First-principles data

In the lab, unstrained VO2 (C2/m) shows a volume of 11.42 Å³/atom (diffraction). PBEsol gives B-phase vanadium(IV) oxide (-2% uniaxial strain along [100]) a cell volume per atom of 11.0 A^3/atom.
PBE+D3(BJ) predicts that NSe3Zn (space group C2/m) has a cell volume per atom of 19.5 A^3/atom.
Measurements on unstrained RbNbO3 (Amm2) find a volume of 13.63 Å³/atom (300 K, diffraction). PET-OMat-S (machine-learned potential) predicts that perovskite-type rubidium niobate (space group Amm2) (+2.4% uniaxial strain along [001]) has a cell volume per atom of 15.1 A^3/atom.
SevenNet-0 (machine-learned potential) predicts that zirconium titanate (space group P-4m2) (at 2 GPa) has a cell volume per atom of 10.7 A^3/atom.
PBE gives O4TiV (space group Cmmm) a cell volume per atom of 10.4 A^3/atom.
SevenNet-0 (machine-learned potential) predicts that B2NP (space group R3m) (+1% biaxial strain in the (0001) plane) has a cell volume per atom of 8.9 A^3/atom.
When HfO2 (P21/c) is measured, the volume is 11.53 Å³/atom (diffraction). MACE-MPA-0+D3(BJ) (machine-learned potential) predicts that m-hafnium(IV) oxide has a cell volume per atom of 11.6 A^3/atom.
PET-OMat-S (machine-learned potential) predicts that Ru2Si (space group Pnma) (+2% biaxial strain in the (100) plane) has a cell volume per atom of 13.5 A^3/atom.
PET-OMAD-S (machine-learned potential) gives InB2N2As (space group Cm) a cell volume per atom of 16.1 A^3/atom.
r²SCAN gives Pb2HfNbO6 (space group P4/mmm) (P4/mmm order with 67% unlike pairs) a cell volume per atom of 13.7 A^3/atom.
PBEsol gives B2C2InMg (space group Pmm2) a cell volume per atom of 11.6 A^3/atom.
In the lab, TlCl (Pm-3m) shows a volume of 29.68 Å³/atom (diffraction). PBEsol predicts that thallium monochloride (space group Fm-3m) has a cell volume per atom of 31.8 A^3/atom.
LDA predicts that Ga2In6S3Se5 (space group Pm) (-1.6% biaxial strain in the (001) plane) has a cell volume per atom of 25.8 A^3/atom.
PBE+D3(BJ) gives Mo3S7TeW (space group P3m1) (-2% biaxial strain in the (0001) plane) a cell volume per atom of 17.5 A^3/atom.
PBEsol predicts that AgNaO2Zn (space group I4mm) (at 7.5 GPa) has a cell volume per atom of 12.9 A^3/atom.
PBEsol predicts that Ge5Pb3Sn2 (space group R3m) has a cell volume per atom of 30.4 A^3/atom.
PBEsol gives AsINNa (space group R3m) a cell volume per atom of 19.0 A^3/atom.
PET-MAD-S 1.6 (machine-learned potential) gives Cu4Ge2Zr3 (space group P-62m) (-1% uniaxial strain along [1-100]) a cell volume per atom of 15.7 A^3/atom.
SevenNet-0 (machine-learned potential) predicts that Co2NiRu2Si10 (space group R3m) (+1.5% uniaxial strain along [0001]) has a cell volume per atom of 13.8 A^3/atom.
SevenNet-l3i5+D3(BJ) (machine-learned potential) predicts that Pt2S6Sn (space group P-31m) has a cell volume per atom of 19.7 A^3/atom.
PBEsol predicts that CdHg2S3 (space group P3m1) has a cell volume per atom of 25.3 A^3/atom.
Experiment gives Ru (P63/mmc) a volume of 13.57 Å³/atom (diffraction). SevenNet-l3i5 (machine-learned potential) gives fcc elemental ruthenium a cell volume per atom of 14.0 A^3/atom.
r²SCAN predicts that GePb (space group P6_3mc) (-0.75% biaxial strain in the (11-20) plane) has a cell volume per atom of 31.5 A^3/atom.
When unstrained TlAlF4 (P4/mmm) is measured, the volume is 14.36 Å³/atom (diffraction). LDA predicts that thallium tetrafluoroaluminate (space group P4/mmm) (+1.5% uniaxial strain along [001]) has a cell volume per atom of 13.5 A^3/atom.
PET-OMAD-S+D3(BJ) (machine-learned potential) predicts that Ga4S2SeTe (space group P3m1) (-1% uniaxial strain along [1-100]) has a cell volume per atom of 22.4 A^3/atom.
Stillinger-Weber (force field) gives CdS2Zn (space group P6_3mc) (-1% biaxial strain in the (10-10) plane) a cell volume per atom of 21.9 A^3/atom.
PBEsol predicts that O6Sc2SnZn (space group P-6m2) (at 4 GPa) has a cell volume per atom of 11.7 A^3/atom.
PBE+D3(BJ) predicts that MgO6Sn2Zn (space group R3) has a cell volume per atom of 11.8 A^3/atom.
Experimentally, unstrained NbO4Sb (Pna21) has a volume of 13.47 Å³/atom (diffraction). r²SCAN gives NbO4Sb (space group Pna2_1) (+1% biaxial strain in the (001) plane) a cell volume per atom of 13.8 A^3/atom.
SevenNet-l3i5 (machine-learned potential) gives GeSn (space group F-43m) a cell volume per atom of 28.9 A^3/atom.
PBEsol predicts that Al4GaIn3O12 (space group R3) has a cell volume per atom of 10.0 A^3/atom.
rigid-ion Morse (force field) gives Ni4ZnO5 (space group Immm) (+3% biaxial strain in the (001) plane) a cell volume per atom of 9.6 A^3/atom.